Crystal & Symmetry & Case & Functional & Remark & Result & experiment \\
\hline
PbSn$_{2}$Ca$_{3}$Te$_{6}$ & C2/m & -0.5% (001) biaxial strain & hybrid DFT (HSE06) & - & volume per atom 33 Å^3/atom & - \\
Zn$_{3}$Mo & Pm$\bar{3}$m & - & hybrid DFT (HSE06) & - & formation energy from the elements 0.0 eV atom⁻¹ & - \\
PtBa & P6$_{3}$/mmc & - & HSE03 & without LO-TO splitting & highest Γ-point phonon frequency 138 1/cm & - \\
TaCuN$_{2}$ & I4$_{1}$/amd & - & hybrid DFT (HSE06) & - & calculated energy gap 1.5 eV & TaCuN2 (R-3m): optical gap = 1.5 eV (powder, diffuse reflectance) \\
GaIn$_{3}$As$_{4}$ & P$\bar{4}$m2 & +1.5% (110) biaxial strain & DFT (PBEsol) & - & strain energy per atom 2.744 meV per atom; mean in-plane stress (negative in compression) 1.121 GPa & - \\
B2 AlRh & Pm$\bar{3}$m & +1% [110] uniaxial strain & vdW-DF-cx & without LO-TO splitting & highest Γ-point phonon frequency 291 1/cm & - \\
CuCaTeF & P4/nmm & +0.75% (001) biaxial strain & DFT (LDA) & - & strain energy per atom 0.611 meV per atom; mean in-plane stress (negative in compression) 0.722 GPa & - \\
Al$_{2}$BP$_{3}$ & I$\bar{4}$m2 & - & DD-RSH-CAM & - & calculated minimum vertical band gap 1.901 eV & - \\
AgMgCsTe$_{2}$ & I$\bar{4}$m2 & - & DFT (PBEsol) & - & C$_{13}$ 13.92 GPa; C$_{33}$ 32.49 GPa; C$_{44}$ 11.78 GPa; ν$_{H}$ 0.270; polycrystalline longitudinal sound velocity 2.722 km/s; transverse elastic wave velocity in the polycrystal 1.528 km/s & - \\
2H-WSe$_{2}$ & P6$_{3}$/mmc & +0.5% [11$\bar{2}$0] uniaxial strain & GFN1-xTB (tight binding) & - & volume per atom 19 Å^3/atom & unstrained WSe2 (P63/mmc): volume = 20.15 Å³/atom (diffraction) \\
YSc3Al2N6 & P2/m & - & DFT (r2SCAN) & without LO-TO splitting & highest Γ-point phonon frequency 734 1/cm & - \\
PtRh$_{2}$W$_{3}$ & P3m1 & - & DFT (r2SCAN) & - & c-axis resistivity–mean free path product 18.62 10⁻¹⁶ Ω m² & - \\
BSe & P6$_{3}$mc & - & r2SCAN+rVV10 & - & volume per atom 15 Å^3/atom & - \\
Pb2CdSn3Te6 & C2/m & - & DFT (PBEsol) & - & K$_{0}$ 47 GPa & - \\
TiZr$_{3}$N & Pm$\bar{3}$m & - & HSEsol+SOC & - & K$_{0}$ 156 GPa & - \\
Rh5Ge3 & Cmmm & - & DFT (PBEsol) & without LO-TO splitting & highest Γ-point phonon frequency 303 1/cm & - \\
Ru$_{2}$ZrSc & Fm$\bar{3}$m & - & PET-OMAD-S (machine-learned potential) & - & K$_{0}$ 162 GPa & - \\
RbCO$_{3}$ & R$\bar{3}$c & - & PET-OMat-S (machine-learned potential) & - & volume per atom 21 Å^3/atom & RbCO3 (P21/c): volume = 15.37 Å³/atom (diffraction) \\
La2Hf2O7 & C2/m & - & DFT (PBEsol) & - & volume per atom 18 Å^3/atom & - \\
AlGa$_{3}$N$_{3}$Sb & Cm & +1.2% (001) biaxial strain & DFT (r2SCAN) & - & longest Sb bond length in the first coordination shell 2.499 angstrom; relative change in the (001) interplanar spacing -1.555 % & - \\
Cu$_{2}$Ti & Cmcm & - & PBEsol+DMFT & - & largest lasting magnetic moment of any d shell in the paramagnetic regime 0.314 Bohr magnetons; maximum short-time (τ = 0) d-shell moment 1.694 Bohr magnetons; m*/m$_{band}$ 1.369 & - \\
IrPbNaH$_{6}$ & F$\bar{4}$3m & - & SevenNet-0 (machine-learned potential) & - & lowest zone-center optical phonon frequency (negative if imaginary) 28.11 1/cm & - \\
AlAuNb$_{4}$C$_{2}$ & P$\bar{6}$m2 & - & DFT (r2SCAN) & - & bulk resistivity at room temperature 30 μΩ-cm & - \\
W$_{2}$MoB$_{6}$ & R$\bar{3}$m & - & DFT (PBEsol) & doubtful: the cells may differ in a second way, such as a distortion that only some of them made, so their differences needn't come from the stated change & highest Γ-point phonon frequency of the simulation cell 883.4 1/cm & - \\